Computed values

Within PBE, an ultrathin sheet of ordered W0.5Mo0.5S2 (+2% biaxial strain in its plane) is found to have a VBM depth below vacuum of 5.7 eV. GaP (Fm-3m) (on the lattice of InP) was studied in GFN1-xTB (tight binding), where its shear modulus (VRH average) equals 29.28 GPa, its Hill Young's modulus EH equals 75.25 GPa, its elastic stiffness constant C11 equals 97.42 GPa, its elastic stiffness constant C12 equals 38.89 GPa and its elastic stiffness constant C44 equals 29.28 GPa. In experiments on unstrained GaP (F-43m), the shear modulus is 56.5 GPa and the Young's modulus is 142 GPa. TiVW (Imma) was studied in PET-OMat-S (machine-learned potential), where its mean atomic volume equals 16 Å3/atom. Within PBE, Li2TaNbO6 (R3) (at 5 GPa) is found to have a ΔV/V0 of -5.592 %. Within GFN1-xTB (tight binding), ordered W0.75Mo0.25S2 (Pmm2) is found to have a mean atomic volume of 17 Å3/atom. Cs2FeGaS4 (C2) (+3% biaxial strain in the (001) plane) was studied in WC (remark: doubtful), where its me* equals 3.85 m_0. Within PET-OMAD-S+D3(BJ) (machine-learned potential), CuScCl4 (P2/m) is found to have a mean atomic volume of 20 Å3/atom. Within HSE06, wurtzite AlN (P63mc) (at 5 GPa) is found to have a calculated energy band gap of 5.8 eV. In the lab, AlN (wurtzite, P63mc) at ambient pressure shows a band gap of 6.2 eV (300 K, direct). Within PBE, In3AuSn (Cm) (-3% uniaxial strain along [010]) is found to have a maximum first-shell In–neighbour separation r_max of 3.216 Å and an average transverse strain of 1.298 %. Within HSE06@PBE, stishovite (SiO2) (at 6 GPa) is found to have a calculated energy band gap of 7.9 eV. In the lab, SiO2 (P42/mnm) at ambient pressure shows an optical gap of 8.75 eV (single crystal, 290 K, optical absorption threshold). tetragonal WO3 (P4/nmm) (+3% uniaxial strain along [110]) was studied in GW (G₀W₀@PBE), where its calculated energy band gap equals 0.8 eV. As measured, unstrained WO3 (P21/c) has a band gap of 2.6 eV. ScGaY2N4 (P-42m) was studied in GW (G₀W₀@PBE), where its calculated energy band gap equals 1.3 eV. Within PBE, an ultrathin sheet of TaSnSe4 is found to have a work function Φ of 5.3 eV. Ta2NbCrV2C4 (Pm) was studied in MACE-MPA-0 (machine-learned potential), where its mean atomic volume equals 11 Å3/atom. RuNi (P3m1) was studied in PBE, where its average DOS within approximately ±0.2 eV of the Fermi level equals 1.545 states/eV per atom, its spin polarisation of the electronic states near the Fermi level equals -7.43 % and its maximum site-projected spin moment equals 0.244 μB. SrHfRu2Ge2 (Pmn21) (+2% uniaxial strain along [010]) was studied in PBE, where its lattice parameter along the a axis equals 4.414 Å, its length of lattice vector b equals 7.553 Å, its length of lattice vector c equals 7.105 Å, its calculated density equals 8.601 g/cm3, its average nearest-neighbor distance equals 2.621 Å and its smallest first-neighbour distance of ruthenium equals 2.496 Å. Within PBE, Mg2Sb (Fm-3m) is found to have a minimum optical phonon frequency ω_min at the Γ point (imaginary modes negative) of 157.6 cm^-1. B2NP (P-6m2) (at 1 GPa) was studied in PBE+D3(BJ), where its me* equals 0.10 m_0. Within AM05, delafossite ScCuO2 (R-3m) (at 1.5 GPa) is found to have a mean atomic volume of 12 Å3/atom. In experiments on ScCuO2 (R-3m) at ambient pressure, the volume is 12.75 Å³/atom (diffraction). Within PBE+D3(BJ), VOF3 (Pnc2) (+0.75% biaxial strain in the (100) plane) is found to have a maximum first-shell F–neighbour separation r_max of 1.913 Å and a strain along the (100) plane normal of -0.093 %. SbNbF8 (C2/m) was studied in PBE+D3(BJ), where its formation energy equals -2.6 eV/atom. GaAlNSb (R3m) was studied in PET-OMat-S (machine-learned potential), where its minimum optical phonon frequency ω_min at the Γ point (imaginary modes negative) equals -26.44 cm^-1. alpha-cristobalite GeO2 (P4_12_12) (+2.4% biaxial strain in the (001) plane) was studied in PBEsol, where its energy difference ΔE with respect to the unstrained lattice equals 1.485 meV per atom and its average in-plane stress (σxx + σyy)/2 (tensile > 0) equals 0.910 GPa. Within r²SCAN+D3(BJ), HfSSe (C2/m) (remark: doubtful) is found to have a me* of 0.50 m_0. Zn2SSe (P3m1) (+1% biaxial strain in the (0001) plane) was studied in SevenNet-0 (machine-learned potential), where its mean atomic volume equals 22 Å3/atom. Within r2SCAN, BaFeO3 (Pm-3m) is found to have an average DOS within approximately ±0.2 eV of the Fermi level of 0.119 states/eV per atom, a spin polarisation of the electronic states near the Fermi level of 81.16 % and a maximum site-projected spin moment of 3.288 μB. Within PBE, an ultrathin sheet of BiSbSe3 (+1.2% biaxial strain in its plane) (remark: doubtful) is found to have a hole effective mass mh* harmonically averaged over directions of 0.968 m_0. K6ZnTe4 (P63mc) was studied in PBE (remark: without LO-TO splitting), where its highest Γ-point phonon frequency equals 149 cm^-1. Within LDA, β-ZrNCl (-1.5% biaxial strain in the (0001) plane) is found to have a mean atomic volume of 16 Å3/atom. In the lab, unstrained ZrNCl (R-3m) shows a volume of 17.29 Å³/atom (diffraction). ZnTe (P6422) was studied in Stillinger-Weber (force field) (remark: doubtful: it relaxed to a cell whose proportions differ from the given one's by over 8%; without LO-TO splitting), where its highest Γ-point phonon frequency equals 237 cm^-1. Measurements on ZnTe (F-43m) find a highest zone-centre phonon of 176.8 cm⁻¹ (inelastic neutron scattering at room temperature). ZrN (P6_3/mmc) was studied in LDA (remark: doubtful), where its mean Fermi speed equals 4.889 10⁵ m/s. Within RPBE, a sheet of ZrSnSe4 (+2.4% uniaxial strain in its plane, at right angles to a shortest lattice vector) is found to have a calculated energy band gap of 0.0 eV.